With PET-OMAD-S (machine-learned potential), we obtain for CoPdPt2Ge2Si2 (space group I4mm) (+1.5% biaxial strain in the (001) plane, other dimensions held) an energy relative to the unstrained cell of 6.703 meV/atom and a mean in-plane stress, positive in tension of 4.853 GPa.

Calculations on ordered BaZr₀.₅Ti₀.₅O₃ (space group P4/mmm) with DFT (PBE) yield a formation energy of -3.18 eV/atom.

With DFT (PBEsol), we obtain for Ir₃TiO₈ (space group C2/m) (uniaxial ε_[010] = +3.6%, ε⊥ = 0) a density of states within about 0.4 eV of the Fermi level of 0.431 states/eV per atom, an energy relative to the unstrained cell of 21.17 meV/atom and a uniaxial stress, positive in tension of 17.88 GPa.

Calculations on CSi₅ (space group I-4m2) with DFT (PBEsol) yield a lattice constant a of 3.569 Å, a lattice constant c of 15.41 Å, a density of 2.579 g/cm³, a mean distance to the nearest neighbour of 2.160 Å, a shortest distance from Si to its first shell of neighbours of 2.035 Å and a longest distance from Si to its first shell of neighbours of 2.297 Å.

With PBE+rVV10L, we obtain for AlIn₃Sc₃N₇ (space group Cm) a computed smallest direct gap of 1.356 eV.

With DFT (PBE), we obtain for TiSi2O6 (space group C222) (-2% biaxial strain in the (001) plane) a computed band gap of 4.09 eV.

With r2SCAN+D3(BJ), we obtain for Mo4S7Se (space group Cm) (+0.8% biaxial strain in the (100) plane) an energy relative to the unstrained cell of 1.840 meV/atom and a mean in-plane stress, positive in tension of 2.192 GPa.

With DFT (PBE), we obtain for ordered Mg₀.₂Zn₀.₈S₀.₈Se₀.₂ (space group R3m) ([0001] axis strained uniaxially by +3%) a mean electron effective mass of 0.17 m_e.

With r2SCAN+D3(BJ), we obtain for ordered AlTe₀.₂₅Se₀.₃₇₅S₀.₃₇₅ (space group Cm) a lattice constant a of 16.66 Å, a lattice constant b of 3.763 Å, a lattice constant c of 12.98 Å, a density of 3.300 g/cm³, a mean distance to the nearest neighbour of 2.422 Å and a β of the conventional cell of 95.96 °.

With r2SCAN meta-GGA, we obtain for an ultrathin sheet of ZrHf₂S₂Se₄ (uniaxial strain εyy = +0.75%, y in-plane and ⊥ shortest lattice vector) a lowest optical phonon at the zone centre (negative if imaginary) of 53.75 cm⁻¹.

With DFT (PBEsol), we obtain for C15 Zn₂Zr a density of states within about 0.2 eV of the Fermi level of 1.266 states/eV per atom.

With MACE-MPA-0 (machine-learned potential), we obtain for ZnGeSi₂N₄ (space group I-4) an elastic constant C11 of 262.7 GPa, an elastic constant C12 of 125.7 GPa, an elastic constant C13 of 133.8 GPa, an elastic constant C33 of 178.1 GPa and an elastic constant C44 of -66.58 GPa.

With DFT (PBE), we obtain for cubic cadmium telluride (space group F-43m) (at a pressure of 3 GPa) a computed band gap of 0.79 eV. In experiments on CdTe (F-43m) at ambient pressure, the band gap is 1.45 eV (bulk).

Calculations on Ba2SrTi3O9 (space group Pm) (-0.8% biaxial strain in the (001) plane) with DFT (PBE) yield a mean electron effective mass of 0.81 m_e.

With DFT (PBE), we obtain for rock-salt strontium telluride (space group Fm-3m) a computed band gap of 1.77 eV. When SrTe (Fm-3m) is measured, the smallest direct gap is 3.6 eV (optical spectroscopy).

Calculations on RuIr4Co3 (space group P2) (+6.75% shear strain between [001] and [010]) with LAK yield a density of states within about 0.2 eV of the Fermi level of 0.789 states/eV per atom, a spin polarisation near the Fermi level of -29.65 % and a largest spin moment on one atom of 2.313 μB.

With PET-MAD-S 1.6 (machine-learned potential), we obtain for GaIn₂Sb₃ (space group Imm2) a volume of 32.9 Å³/atom.

Calculations on an ultrathin sheet of MoNb₂S₄Se₂ with DFT (PBEsol) (remark: doubtful) yield an electron affinity of 5.78 eV.

With DFT (PBE), we obtain for NiPt₂CoSi₄ (space group Pm) (under biaxial strain of +1.5% in the (001) plane) a longest distance from Pt to its first shell of neighbours of 2.914 Å and a strain normal to the (001) plane of -1.363 %.

Calculations on Ru₂CeSi₂ (space group I4/mmm) ([100] axis strained uniaxially by -2%) with PET-OMat-S (machine-learned potential) yield a volume of 17.0 Å³/atom. When unstrained Ru2CeSi2 (I4/mmm) is measured, the volume is 17.15 Å³/atom (diffraction).

With GW (G₀W₀@PBEsol), we obtain for h-BN (space group P63/mmc) a computed smallest direct gap of 5.122 eV. Experimentally, BN (hexagonal (h-BN), P63/mmc) has a smallest direct gap of 6.45 eV (film, doped, 300 K, photocurrent excitation spectroscopy).

Calculations on Au₅Sb (space group R32) (under biaxial strain of +0.8% in the (0001) plane) with LAK (remark: doubtful) yield a density of states within about 0.2 eV of the Fermi level of 0.241 states/eV per atom.

Calculations on IrCuAl6 (space group P-6m2) with MACE-MPA-0 (machine-learned potential) yield a lowest optical phonon at the zone centre (negative if imaginary) of 57.45 cm⁻¹.

Calculations on GeSi2 (space group I-4m2) (-0.5% biaxial strain in the (001) plane) with Tersoff (force field) yield an energy relative to the unstrained cell of 0.488 meV/atom and a mean in-plane stress, positive in tension of -0.752 GPa.